{"compound": "Na₄AuCoO₅", "space_group": "No. 63", "system": "neutral O-site vacancy (V_O) (3-fold site), supercell of 44 atoms", "method": "DSH", "calculated energy separation between the highest filled and lowest empty states [eV]": 0.902, "total spin magnetic moment of the cell [μ_B]": 14, "maximum local spin moment [μ_B]": 3.242}
{"compound": "In3GaTe4", "space_group": "R-3m", "system": "(11-20) surface, 6.4 Å film", "method": "r²SCAN", "surface formation energy [J m⁻²]": 0.3}
{"compound": "Sr₂CaAl₉", "space_group": "No. 166", "system": "Y dopant on a Sr site (Y_Sr), site fraction 1/8", "method": "rev-vdW-DF2", "remark": "doubtful: it includes the strain energy of another functional's geometry", "energy of substitution [eV]": -0.5}
{"compound": "Mg₂V₂O₇ (magnesium pyrovanadate)", "space_group": "No. 12", "system": "(110) slab, d_slab = 10.1 Å", "method": "MS1", "calculated energy gap [eV]": 3.4}
{"compound": "CaZnTeO5", "space_group": "C2/c", "method": "GGA-PBEsol", "conduction-band effective mass [m_e]": 0.36}
{"compound": "RbO8", "space_group": "P4/mmm", "system": "neutral Rb interstitial, 36-atom cell", "method": "r2SCAN+D3(BJ)", "electronic density of states near the Fermi level (within about 0.4 eV) [states/eV per atom]": 0.444}
{"compound": "ThCd₂(112̄0)", "space_group": "No. 191", "system": "d_slab = 10.0 Å", "method": "HSE06", "workfunction [eV]": 3.9}
{"compound": "Sc2Mn2CSi2", "space_group": "I4/mmm", "system": "(100) surface, 9.4 Å film", "method": "r²SCAN", "remark": "doubtful", "film thickness t from the outermost nuclear positions [angstrom]": 8.106}
{"compound": "RhPt", "space_group": "R-3m", "method": "r²SCAN", "electronic density of states near the Fermi level (within about 0.2 eV) [states/eV per atom]": 1.596, "Fermi-surface average of vF [10⁵ m/s]": 3.950}
{"compound": "PtPdIn", "space_group": "C2/m", "system": "neutral Pt vacancy (next to 6 In, 4 Pd and 2 Pt), 36-atom cell", "method": "GGA-PBEsol", "electronic density of states near the Fermi level (within about 0.4 eV) [states/eV per atom]": 0.382}
{"compound": "Ni₂AsSe₂", "space_group": "No. 194", "system": "nanosheet, number of layers: 4", "method": "rev-vdW-DF2", "electronic density of states near the Fermi level (within about 0.2 eV) [states/eV per atom]": 0.569}
{"compound": "Ba2SiO4", "space_group": "P21/m", "observed": "Ba2SiO4 (Pnma): volume = 15.84 Å³/atom (diffraction)", "method": "HSE06", "mean atomic volume [Å³/atom]": 18}
{"compound": "HfTa₅Mo₄(110)", "space_group": "No. 123", "system": "d_slab = 6.8 Å", "method": "HSE06", "electronic density of states near the Fermi level (within about 0.2 eV) [states/eV per atom]": 0.793}
{"compound": "CdTe (cadmium(II) telluride)", "observed": "band gap = 1.5 eV (bulk)", "method": "LDA", "calculated largest eigenvalue gap in the neighborhood of the Fermi level [eV]": 0.448, "calculated energy separation between the highest filled and lowest empty states [eV]": 0.448}
{"compound": "Pb₄SeTe₂S", "space_group": "No. 65", "method": "SevenNet-0 (machine-learned potential)", "Debye temperature from elastic constants [K]": 164.9}
{"compound": "Pd₃InSn₂(100)", "space_group": "No. 63", "system": "d_slab = 12.2 Å", "method": "HISS", "remark": "doubtful: it includes the strain energy of another functional's geometry", "surface formation energy [J m⁻²]": 1.1}
{"compound": "WPd5Cu4", "space_group": "P4/mmm", "system": "neutral W vacancy, 40-atom cell, from the pure elements", "method": "BEEF-vdW", "remark": "doubtful: it includes the strain energy of another functional's geometry", "energy of formation [eV]": 1.4}
{"compound": "Zr₂CoGe₂", "space_group": "No. 12", "system": "Hf dopant on a Zr site (Hf_Zr) (15-fold site), doped with 8.33% hafnium", "method": "r2SCAN+rVV10", "remark": "doubtful: the cells may differ in a second way, such as a distortion that only some of them made, so their differences needn't come from the stated change", "electronic density of states near the Fermi level (within about 0.4 eV) [states/eV per atom]": 0.613}
{"compound": "Ti₂PtCu", "space_group": "No. 123", "system": "neutral Cu-site vacancy (V_Cu), pure-element reservoirs, 32-atom supercell", "method": "PET-OMat-S (machine-learned potential)", "energy of formation [eV]": 1.6}
{"compound": "Gd2B3C2", "space_group": "Cmmm", "method": "GGA-PBEsol", "net magnetization [μB/atom]": 2.0}
{"compound": "SnSi7GeC", "space_group": "Cm", "method": "GGA-PBEsol", "K0 [GPa]": 93}
{"compound": "BaTeSe", "space_group": "Imm2", "system": "(010) surface, 11.0 Å film", "method": "GGA-PBEsol", "workfunction [eV]": 4.3}
{"compound": "Ba₂SrAg(010)", "space_group": "No. 62", "system": "d_slab = 11.1 Å", "method": "HLE17", "electronic density of states near the Fermi level (within about 0.2 eV) [states/eV per atom]": 1.567}
{"compound": "InAl₃P₂As₂", "space_group": "No. 160", "method": "r²SCAN", "lattice parameter a [angstrom]": 4.020, "cell parameter along the c axis [angstrom]": 39.37}
{"compound": "Au₂Al(001)", "space_group": "No. 62", "system": "d_slab = 8.9 Å", "method": "r2SCAN+SOC", "remark": "doubtful", "electronic density of states near the Fermi level (within about 0.2 eV) [states/eV per atom]": 0.389}
{"compound": "TiMoC", "space_group": "R3m", "system": "(11-20) surface, 9.1 Å film", "method": "r2SCAN+SOC", "remark": "doubtful: the cells may differ in a second way, such as a distortion that only some of them made, so their differences needn't come from the stated change", "electronic density of states near the Fermi level (within about 0.2 eV) [states/eV per atom]": 0.703}
{"compound": "SnGe₄Si₉", "space_group": "No. 160", "system": "neutral Ge-on-Si antisite (Ge_Si) (site 8 of 9), pure-element reservoirs, 42-atom supercell", "method": "GGA-PBEsol", "energy of formation [eV]": 0.0}
{"compound": "Zr₃Zn₄In₂(001)", "space_group": "No. 12", "system": "d_slab = 14.7 Å", "method": "HSE06", "calculated energy gap [eV]": 0.0}
{"compound": "MgPb2Sn2S5", "space_group": "R3m", "system": "(11-20) surface, 8.0 Å film", "method": "r²SCAN", "calculated energy gap [eV]": 1.7}
{"compound": "TiMo₃(010)", "space_group": "No. 11", "system": "d_slab = 6.6 Å", "method": "r²SCAN", "surface formation energy [J m⁻²]": 2.8}
{"compound": "FeNi₄(100)", "space_group": "No. 12", "system": "d_slab = 7.1 Å", "method": "GGA-PBEsol", "average nearest-neighbor distance [angstrom]": 2.398, "film thickness t from the outermost nuclear positions [angstrom]": 6.166, "min. internuclear distance [angstrom]": 2.381}
{"compound": "Pd8Te", "space_group": "I4/mmm", "system": "(110) surface, 11.7 Å film", "method": "PET-MAD-S 1.6 (machine-learned potential)", "surface formation energy [J m⁻²]": 1.7}